Calculated properties

Compound; Space group; Method; Volume per atom [A^3/atom]; experimental value
Ti4C3; C2/m; DFT (r2SCAN); 11.6; -
Th2CBr3; C2/m; r2SCAN+rVV10; 28.4; -
Si16TeS31; C2; B3LYP; 24.4; -
ordered CdTe0.25Se0.5S0.25; I-42m; HSE06+D3; 28.2; -
TaNbO4; C2/m; DFT (r2SCAN); 11.6; -
orthorhombic lithium gallium sulfide; -; r2SCAN+rVV10; 19.8; volume 20.01 Å³/atom (diffraction)
Ca3Al2As4; C2/c; DFT (r2SCAN); 24.2; -
In2SnO5; Cmcm; hybrid DFT (HSE06); 14.1; -
PbDy4Te3; Cmmm; DFT (r2SCAN); 29.5; -
BeGeN2; Pmc21; hybrid DFT (HSE06); 9.1; -
TbCu4Al8; I4/mmm; DFT (r2SCAN); 15.0; -
ordered BiAl2Se3.875S0.125; P1; HSEsol; 26.6; -
Zr2(CN2)N2; P-3m1; r2SCAN+rVV10; 12.5; -
Sr2Pd3; P63/mmc; DFT (r2SCAN); 23.5; -
Ni2AlSi3; P-4m2; DFT (r2SCAN); 13.2; -
SrMg8Ga4; I4/mmm; BEEF-vdW; 22.3; -